Simulation summary

Crystal & Symmetry & Method & Remark & Calculated E$_g$ [eV] & expt. \\
\hline
ZnBe$_6$C$_2$N$_2$ & R$\bar{3}$m & hybrid DFT (HSE06) & - & 2.62 & - \\
Sn$_3$InAuCs$_4$ & Cc & DFT (r2SCAN) & - & 0.68 & - \\
Sr2Sc2O5 & Pnma & DFT (r2SCAN) & - & 4.00 & - \\
Sm$_4$Ba$_3$O$_9$ & R3 & DD-r2SCANH & 4f levels left out & 5.94 & - \\
TiZr$_2$N$_4$ & P4$_1$22 & DFT (r2SCAN) & - & 0.65 & - \\
GaMn$_6$SiC$_2$ & Fm$\bar{3}$m & DFT (r2SCAN) & - & 0.00 & - \\
TeSeO$_4$ & Cc & hybrid DFT (HSE06) & - & 4.18 & - \\
Th$_2$COTe & P3m1 & hybrid DFT (HSE06) & - & 1.61 & - \\
InTl$_9$Te$_6$ & I4/m & hybrid DFT (HSE06) & without spin-orbit coupling & 0.07 & - \\
TcPbO$_3$ & Imma & hybrid DFT (HSE06) & - & 2.55 & - \\
In$_3$YO$_6$ & Ibca & DFT (r2SCAN) & - & 2.20 & - \\
TaNdNaKO$_5$ & P4/nmm & r2SCANh & 4f levels left out & 4.76 & - \\
LiSn2N3 & Cmc21 & hybrid DFT (HSE06) & - & 2.06 & - \\
ScNiSe & P4/nmm & r2SCAN+rVV10 & - & 0.00 & - \\
LiSi2N3 & Pbcn & GW (G0W0 from r2SCAN) & - & 7.24 & LiSi2N3 (Cmc21): band gap 6.4 eV (powder) \\
Co2ClF3 & P-1 & r2SCAN+U+rVV10 & - & 2.71 & - \\